Cs3K2AgSb2 (R-3m), -3.6% biaxial strain in the (10-10) plane | DFT-r2SCAN (remark: doubtful) | hole effective mass (harmonic mean over directions): 1.169 m_0
tetragonal NpCuNO (P4/nmm, tetragonal) | PBEsol+SOC | calculated electronic band gap: 0.00 eV
orthorhombic C10H6N4O4 (Fmmm, orthorhombic), under an applied pressure of 0.5 GPa | rVV10 | atomic volume: 9.3 A^3/atom; vs experiment: C10H6N4O4 (Fmmm) at ambient pressure: volume 9.86 Å³/atom (293 K, diffraction)
trigonal Eu2CuH6 (P-3m1, trigonal) | MACE-MPA-0 (machine-learned potential) | Hill shear modulus: 43.55 GPa | aggregate Young's modulus Y (VRH): 106.1 GPa | elastic constant C11: 111.1 GPa | elastic constant C12: 37.23 GPa | elastic constant C13: 33.18 GPa | elastic constant C33: 137.3 GPa
hexagonal Ta4SnC2Se (P-6m2, hexagonal), ε_[1-100] = -1.5%, uniaxial | DFT-r2SCAN | atomic volume: 15.2 A^3/atom
monoclinic NaBiZr2O6 (C2/m, monoclinic) | MACE-MPA-0 (machine-learned potential) | formation energy per atom: -2.61 eV/atom
triclinic BaSc2Te4O12 (P-1, triclinic) | MACE-MPA-0 (machine-learned potential) | formation energy per atom: -2.12 eV/atom
C10H10AuN2S8 (P-1) | HSE06+D3(BJ) | calculated direct gap Eg,dir: 0.405 eV
trigonal ordered Si0.5Ge0.5C (P3m1, trigonal), under an applied pressure of 4 GPa | DFT-HSE06 | me*: 0.38 m_0
BaSrPb (P4/nmm) | DFT-PBEsol | incompressibility: 22 GPa
orthorhombic HfMoZr2Si4 (Pmmm, orthorhombic) | DFT-HSE06 | calculated electronic band gap: 0.00 eV
monoclinic LiSeAsTe (Cm, monoclinic) | DFT-PBEsol | formation energy per atom: -0.40 eV/atom
Ta5CoRu5Pt (Imm2), +4.5% shear strain between [010] and [001] | DFT-r2SCAN | density of states within about 0.4 eV of the Fermi energy: 0.697 states/eV per atom | strain energy Es: 10.07 meV atom⁻¹ | shear stress component: 4.807 GPa
tetragonal copper indium telluride (I-42d, tetragonal) | DFT-PBEsol | incompressibility: 51 GPa; vs experiment: bulk modulus 45 GPa (at room temperature)
hexagonal U2Ni3Al (P6_3/mmc, hexagonal) | DFT-r2SCAN (remark: doubtful) | Hill shear modulus: 62.18 GPa | aggregate Young's modulus Y (VRH): 162.8 GPa | elastic constant C11: 211.1 GPa | elastic constant C12: 83.44 GPa | elastic constant C13: 107.0 GPa | elastic constant C33: 283.2 GPa
SnMo3S7Te (P3m1) | r²SCAN+D3(BJ) | unit-cell edge length a: 3.318 angstrom | lattice parameter c: 24.90 angstrom | ρ: 5.306 g/cm^3 | mean nearest-neighbour (NN) spacing: 2.477 angstrom | smallest first-neighbour distance of sulfur: 2.415 angstrom | maximum first-shell bond length around sulfur: 2.521 angstrom
monoclinic C4F12O5Sb2 (C2/c, monoclinic), under an applied pressure of 1 GPa | DD-PBE0 | calculated direct gap Eg,dir: 9.288 eV
tetragonal Sc3CoAg2 (P4/mmm, tetragonal), +1.5% (001) biaxial strain | MS0 | calculated electronic band gap: 0.00 eV
trigonal Ta2WS4Te2 (P3m1, trigonal) | DFT (LDA) | density of states within about 0.2 eV of the Fermi energy: 0.733 states/eV per atom
monoclinic Cd2SO4 (P2/c, monoclinic) | r²SCAN+D3(BJ) | atomic volume: 16.1 A^3/atom
orthorhombic Mg3In2Ge3 (Immm, orthorhombic) | DFT-PBEsol | calculated electronic band gap: 0.00 eV
tetragonal HfMn2Ni9 (I4/mmm, tetragonal), I4/mmm atomic arrangement with 56% mixed pairs | DFT-r2SCAN | formation energy per atom: -0.26 eV/atom
Rh6CoNiAl8 (I4/mmm), +3% biaxial strain in the (001) plane | DFT-r2SCAN | atomic volume: 13.3 A^3/atom
trigonal ordered Mg0.125Zn0.875S0.5Se0.5 (P3m1, trigonal) | DFT (LDA) | calculated direct gap Eg,dir: 1.577 eV
monoclinic TaMo2W3Al2 (C2, monoclinic) | AM05 (remark: doubtful: it includes the strain energy of another functional's geometry) | formation energy per atom: -0.16 eV/atom
tetragonal UGeS (I4/mmm, tetragonal) | LDA+SOC | density of states within about 0.2 eV of the Fermi energy: 1.598 states/eV per atom | max. atomic spin moment ms: 0.979 μ_B | largest magnitude of the atomic orbital moment μL: 1.482 μ_B; vs experiment: UGeS (P4/nmm): ordered moment 1.26 μB (for U, 4 K, neutron powder diffraction)
Pb2ZrO4 (I4/mmm) | SevenNet-l3i5 (machine-learned potential) | wavenumber of the lowest-lying optical phonon at the Brillouin zone centre (negative if imaginary): -110.2 cm⁻¹
HfVPd10 (C2/m) | DFT-PBEsol | total magnetic moment per atom: 0.06 μB/atom
orthorhombic Co3Fe2Ni2 (Imm2, orthorhombic), under an applied pressure of 15 GPa | DFT-HSE06 | density of states within about 0.2 eV of the Fermi energy: 0.390 states/eV per atom | degree of spin polarisation around EF: -49.59 % | max. atomic spin moment ms: 2.972 μ_B
monoclinic lithium chromium oxide (C2/m, monoclinic), +1.5% (001) biaxial strain | DFT-PBEsol | atomic volume: 8.7 A^3/atom; vs experiment: unstrained LiCrO2 (R-3m): volume 8.76 Å³/atom (diffraction)
monoclinic Ca2PtRhSi2 (P2_1/m, monoclinic), -0.75% (001) biaxial strain | rSCAN | density of states within about 0.4 eV of the Fermi energy: 0.523 states/eV per atom
hexagonal titanium nitride (P-6m2, hexagonal) | DFT-PBEsol | density of states within about 0.2 eV of the Fermi energy: 0.683 states/eV per atom | average band velocity magnitude at EF: 2.754 10⁵ m/s | degree of spin polarisation around EF: 28.11 % | Hill shear modulus: 168.4 GPa | aggregate Young's modulus Y (VRH): 419.3 GPa | elastic constant C11: 519.4 GPa; vs experiment: TiN (Fm-3m): shear modulus 176.2 GPa, Young's modulus 350 GPa